When tetragonal YMg2PO2 in I4/mmm is calculated with SevenNet-l3i5 (machine-learned potential), the formation energy per atom is -2.15 eV atom⁻¹. We ran GGA-PBE on CuCr4FeS8 in F-43m and found that its electronic density of states near the Fermi level (within about 0.4 eV) is 0.325 states/eV per atom, its degree of spin polarisation around EF is 78.26 % and its maximum local spin moment is 3.176 μ_B. Experiment gives CuCr4FeS8 (F-43m) an ordered moment of 3.06 μB (powder, for Fe, neutron diffraction). We ran GLLB-SC on tetragonal TiHf3O8 in P-4m2 (at 8 gigapascals) and found that its calculated direct band gap is 4.280 eV. When hexagonal AlGaIn2O6 in P-6m2 ((11-20) in-plane biaxial strain of +2%) is calculated with rSCAN (remark: doubtful), the direction-averaged hole mass mh (harmonic mean) is 1.987 mₑ. When NiAs-type CrTe ([1-100]–[0001] shear strain: +5.4%) is calculated with GGA-PBE, the electronic density of states near the Fermi level (within about 0.2 eV) is 0.565 states/eV per atom, the degree of spin polarisation around EF is 43.21 %, the maximum local spin moment is 3.366 μ_B, the energy relative to the unstrained structure is 6.022 meV per atom and the shear stress σs is 1.521 GPa. As measured, unstrained CrTe (NiAs type, P63/mmc) has an ordered moment of 2.45 μB (for Cr). When monoclinic AlGa2InO6 in Cm is calculated with r²SCAN (remark: doubtful: it includes the strain energy of another functional's geometry), the formation energy per atom is -2.32 eV atom⁻¹. When orthorhombic Co2Fe4NdGe6 in Cmcm is calculated with GGA-PBE, the volume is 14.2 Å³ per atom. When monoclinic PdPt3Ge2Si2 in Pm is calculated with GGA-PBE, the volume is 16.2 Å³ per atom. We ran GGA-PBEsol on KSr2AsCl2 in P-6m2 and found that its calculated bandgap energy is 0.54 eV. We ran SevenNet-0 (machine-learned potential) on cubic ReSTe in F-43m ((001) in-plane biaxial strain of -0.75%) and found that its energy relative to the unstrained structure is 0.402 meV per atom and its mean biaxial stress (tension positive) is -0.372 GPa. When MgZn5S5Te in P3m1 is calculated with MACE-MPA-0 (machine-learned potential), the volume is 22.1 Å³ per atom. We ran GGA-PBE on monoclinic ZnMgAs2O7 in C2 and found that its calculated direct band gap is 2.846 eV.